DFT results

Ni₂Te in #129
functional: r²SCAN+rVV10
atomic volume: 14.5 Å³/atom

defect chalcopyrite CdGa₂Te₄ in #82
functional: HSEsol
theoretical energy band gap: 1.95 eV

Tl₃SbBr₆ in #14
functional: GGA-PBE
ρ: 5.25 g/cm^3
formation energy with respect to competing phases: -10 meV per atom
cohesive energy: 2.49 eV per atom

CoMn₃Te₄ in #111
functional: r²SCAN+rVV10
E_form: -0.39 eV per atom

Mn₃Ni₃GeAs₂ in #156
functional: the learned potential PET-OMATPES, at its own relaxed structure and not DFT's
V0 (MLIP-relaxed structure): 14.60 Å³/atom
formation energy from a machine learning potential at its own optimized geometries: -0.417 eV per atom
energy relative to competing phases from a machine-learning potential at its own optimized geometries: 21 meV per atom

ZnAl2Se4 in Fd-3m
functional: r2SCAN meta-GGA
E_form: -0.95 eV per atom

CaFe2O4-type NaCr₂O₄
functional: r²SCAN+U+rVV10
largest atom-resolved magnetic moment: 2.18 μ_B
spontaneous magnetization: 0.86 T
magnitude of the spin polarisation of the Fermi-level density of states: 100 %
ferromagnetic stabilization energy relative to the lowest competing magnetic order: 13 meV per magnetic atom

NaCuSnSe₂ in #129, temperature: 300, doping: 20
functional: a constant relaxation time in r²SCAN with spin-orbit coupling
Seebeck coefficient at 300 K and an electron concentration of 10²⁰ cm⁻³ in the constant relaxation time approximation: -84 μV/K
constant-relaxation-time thermoelectric power for 10²⁰ holes/cm³ at 300 K: 218 μV/K

TlLuF₆ in #174
functional: DD-r²SCANH with spin-orbit coupling
theoretical energy band gap: 7.44 eV

LiScZn2Ge2 in P-3m1
functional: r2SCAN meta-GGA
E_form: -0.45 eV per atom

ilmenite MgTiO₃
functional: r²SCANh
atomic volume: 10.2 Å³/atom
measured: volume = 10.26 Å³/atom (diffraction)

SBr₂ in #34
functional: r²SCAN+D4
theoretical energy band gap: 1.65 eV